Crystal; Space group; System; Method; Remark; Result; experiment
Ta₅Fe; Cmmm; -; DFT (PBEsol); -; "electronic DOS in a window of about ±0.2 eV centered on the Fermi energy 0.793 states/eV per atom; G_Hill 76.91 GPa; isotropic Young's modulus in the Voigt–Reuss–Hill (VRH) scheme 206.6 GPa; Poisson's ratio (Voigt–Reuss–Hill average) 0.343; longitudinal wave velocity of the polycrystalline aggregate 4.445 km s⁻¹; polycrystalline transverse sound velocity 2.173 km s⁻¹"; -
WN2; Fd-3m; -; DFT (PBEsol); -; lowest q = 0 optical phonon frequency ν_opt (minus sign if imaginary) 79.08 cm⁻¹; -
MgCuInTe₂S; Cm; -; r2SCAN meta-GGA; -; formation energy per atom -0.67 eV per atom; -
delafossite AgGaO₂; R-3m; +2% uniaxial strain along [11-20]; HSE06 hybrid DFT; -; volume per atom 12.2 Å³/atom; unstrained AgGaO2 (Pna21): volume = 13.59 Å³/atom (293 K, diffraction)
MgTe; F-43m; +2.4% uniaxial strain along [110], other dimensions held; DFT (PBEsol); -; "strain-induced change in total energy 2.840 meV per atom; uniaxial stress σ (positive in tension) 1.279 GPa"; -
NiRhCu8; P2/m; -; DFT (PBEsol); -; lowest q = 0 optical phonon frequency ν_opt (minus sign if imaginary) 66.68 cm⁻¹; -
Mg₂NiAu₄; I4/mmm; -; r2SCAN+rVV10; -; electronic DOS in a window of about ±0.2 eV centered on the Fermi energy 0.294 states/eV per atom; -
MnNi2Al; Fm-3m; -; vdW-DF2; without LO-TO splitting; ω_max(Γ) 275 cm⁻¹; -
Na₂CdBr₄; Cmmm; -; r2SCAN meta-GGA; -; formation energy per atom -1.59 eV per atom; -
ordered Ba₀.₅Sr₀.₅NbO₃; Fm-3m; -; TM; -; volume per atom 13.5 Å³/atom; -
Sn₃SSe₅; P3m1; -; HSE06+D3(BJ); -; me* 0.29 m₀; -
Zn₂AgGa; P4/mmm; -; DFT (PBEsol); -; lowest q = 0 optical phonon frequency ν_opt (minus sign if imaginary) 49.63 cm⁻¹; -